Simulation summary

According to GFN1-xTB (tight binding), Co3NiSi8 [R-3m] (+0.5% uniaxial strain along [11-20]) has an average volume per atom of 13.9 Å³ per atom. According to PET-MAD-S 1.6 (machine-learned potential), Ca3PI3 [Pm-3m] has an average volume per atom of 33.6 Å³ per atom. As measured, Ca3PI3 (I4132) has a volume of 33.35 Å³/atom (diffraction). At the r²SCAN+D3(BJ) level, ordered Sn$_{0.25}$Ge$_{0.75}$ [R3m, rhombohedral] (uniaxial [0001] strain of +2%) shows an average volume per atom of 25.9 Å³ per atom. At the r²SCAN level, B$_3$C$_3$Gd [R3m, rhombohedral] shows an average volume per atom of 10.0 Å³ per atom. According to SevenNet-l3i5 (machine-learned potential), Co$_3$Ge$_3$PtSi [Pm, monoclinic] has an average volume per atom of 13.8 Å³ per atom. At the EAM (force field) level, Au$_2$Ni$_5$ [C2/m, monoclinic] shows an average volume per atom of 12.6 Å³ per atom. According to PBE+D3(BJ), S$_2$Se$_2$VW [P3m1, trigonal] has an average volume per atom of 18.2 Å³ per atom. At the GGA-PBEsol level, F$_4$Li$_2$Mn [Cmmm, orthorhombic] ((001) plane strained biaxially by +1%) shows an average volume per atom of 11.3 Å³ per atom. At the PET-OMat-S+D3(BJ) (machine-learned potential) level, ordered MoS$_{1.5}$Se$_{0.5}$ [Pmm2, orthorhombic] shows an average volume per atom of 18.0 Å³ per atom. According to r²SCAN+D3(BJ), rocksalt BrNa [Fm-3m, cubic] has an average volume per atom of 25.6 Å³ per atom. Experimentally, BrNa (Fm-3m) has a volume of 26.65 Å³/atom (305 K, diffraction). At the GGA-PBEsol level, O$_5$Sc$_2$Ti [Cmc2$_1$, orthorhombic] shows an average volume per atom of 12.3 Å³ per atom. According to GGA-PBEsol, GeSb$_2$SnTe$_5$ [Cm, monoclinic] has an average volume per atom of 31.1 Å³ per atom.